First-principles data

Q: What does HSE12s give for the (1 0 0) facet of Cd4MgS3Te2 (I-4m2, no. 119) (4.3 Å thick film)?
A: The ionization energy is 5.9 eV.

Task: estimate the r²SCAN result for the (1 1 0) facet of cadmium zinc sulfide (CdZnS2) (Pmc21, no. 26) (10.2 Å thick film).
Answer: ionization energy 6.2 eV

Task: estimate the r²SCAN+D3(BJ)+SOC result for the (11-20) facet of AsGa4NP2 (P3m1, no. 156) (7.4 Å thick film).
Answer: ionization energy 5.4 eV

Q: What does HSE give for the (0 0 1) facet of potassium bromide (KBr3) (P-1, no. 2) (14.0 Å thick film)?
A: The ionization energy is 6.9 eV.

Task: estimate the GGA-PBEsol result for the (1 0 0) facet of potassium cadmium arsenide (KCdAs) (P4/nmm, no. 129) (6.8 Å thick film).
Answer: ionization energy 3.5 eV

Task: estimate the HSE result for the (10-10) surface of BaPdO3 (P63mc) (4.9 Å film).
Answer: ionization energy 4.6 eV

Task: estimate the vdW-DF3-opt2 result for a 2D sheet of AsInS3.
Answer: ionization energy 6.1 eV

Task: estimate the GGA-PBEsol result for the (11-20) facet of LaMnO6Sb (P312, no. 149) (10.2 Å thick film).
Answer: ionization energy 5.7 eV

Q: What does GGA-PBEsol give for the (0001) facet of rubidium potassium arsenide (Rb2KAs) (P63/mmc, no. 194) (10.7 Å thick film)?
A: The ionization energy is 2.0 eV.

Task: estimate the BEEF-vdW result for the (100) surface of Pb3SnSe4 (I4/mmm) (9.1 Å film).
Answer: ionization energy 4.4 eV

Q: What does GGA-PBEsol give for the (100) surface of Ca5S4Se (C2/m) (11.6 Å film)?
A: The ionization energy is 3.7 eV.

Q: What does HSE give for the (0 0 1) facet of GeSi5 (P21/m, no. 11) (slab thickness 9.5 Å, H-passivated)?
A: The ionization energy is 5.1 eV.

Q: What does GGA-PBEsol give for the (1 1 0) facet of HNSr (I4mm, no. 107) (7.9 Å thick film) (remark: doubtful: the cell's symmetry or starting geometry may have kept it from a lower structure)?
A: The ionization energy is 2.3 eV.

Task: estimate the PBEsol+D3 result for a 2D sheet of 1T-S2Sn (1L).
Answer: ionization energy 6.7 eV
Measurements on S2Sn (P-3m1) find an ionisation energy of 6.44 eV (single crystal, 300 K, slight surface contamination, possible band bending, XPS).

Q: What does vdW-DF3-opt2 give for a 2D sheet of strontium thallium oxide (SrTl2O2) (R-3m, no. 166) (2L)?
A: The ionization energy is 5.2 eV.

Task: estimate the GGA-PBEsol result for the (010) surface of Mg2ZnO3 (Cmmm) (12.7 Å film).
Answer: ionization energy 4.5 eV

Task: estimate the r²SCAN+D3(BJ) result for the (11-20) facet of magnesium copper arsenide (MgCuAs) (P3m1, no. 156) (6.2 Å thick film).
Answer: ionization energy 4.8 eV

Task: estimate the r²SCAN+D3(BJ) result for a 2D sheet of zirconium titanium selenide (Zr2TiSe6) (P-31m, no. 162) (1L).
Answer: ionization energy 5.8 eV

Q: What does HISS give for the (100) surface of LiInS2 (Pna21) (3.4 Å film)?
A: The ionization energy is 7.2 eV.

Q: What does HSE give for the (1 0 0) facet of AlIn2PSb2 (I-4m2, no. 119) (4.4 Å thick film)?
A: The ionization energy is 5.2 eV.

Q: What does GGA-PBEsol give for the (1 0 0) facet of AgBO4Zn2 (I-42m, no. 121) (9.5 Å thick film)?
A: The ionization energy is 6.5 eV.

Q: What does r²SCAN+D3(BJ) give for a 2D sheet of zirconium selenide (ZrSe2) (P63mc, no. 186) (4L) (remark: doubtful)?
A: The ionization energy is 6.0 eV.
In the lab, ZrSe2 (P-3m1) shows an ionisation energy of 6.12 eV (single crystal, (001) face, photoemission).

Task: estimate the r²SCAN result for the (11-20) surface of In2Ga3AsSb4 (R3m) (8.8 Å film).
Answer: ionization energy 4.9 eV

Q: What does HSE give for the (11-20) facet of hafnium platinum nickel silicide (Hf2PtNiSi2) (R3m, no. 160) (10.4 Å thick film)?
A: The ionization energy is 4.1 eV.